Computed values

LaBiO$_{2}$Te (I4mm, No. 107), (100) surface, d$_{slab}$ = 8.1 Å | r²SCAN | calculated smallest direct gap 1.822 eV
In$_{2}$GaAs$_{2}$Sb (I$\bar{4}$m2, No. 119), (100) surface, d$_{slab}$ = 10.7 Å | vdW-DF2 | calculated smallest direct gap 0.168 eV
In$_{2}$Al$_{2}$AsSb$_{3}$ (P1, No. 1) | HSE06 | calculated smallest direct gap 0.773 eV
BaBi$_{2}$O$_{6}$ (P$\bar{3}$1m, No. 162), (11$\bar{2}$0) surface, d$_{slab}$ = 8.4 Å | N12-SX | calculated smallest direct gap 2.719 eV [expt.: bulk BaBi2O6 (P-31m): optical gap 2.6 eV (diffuse reflectance)]
K$_{5}$AuI$_{4}$ (I4/mmm, No. 139), (110) surface, d$_{slab}$ = 13.9 Å | HSE06 | calculated smallest direct gap 3.747 eV
ordered Cd$_{0.8}$Hg$_{0.2}$O (I4/m, No. 87), (001) surface, d$_{slab}$ = 7.1 Å | HSE06 (remark: doubtful) | calculated smallest direct gap 0.819 eV
rubidium calcium chloride (P4/mbm, No. 127), (100) surface, d$_{slab}$ = 3.7 Å | HSE12 | calculated smallest direct gap 5.947 eV
Sb$_{2}$SeTe$_{2}$ (P2$_{1}$/m, No. 11), sheet, 1 ML | HSE06+D3 | calculated smallest direct gap 1.294 eV [expt.: bulk Sb2SeTe2 (alloy, R-3m): band gap 0.42 eV (98 K, FTIR)]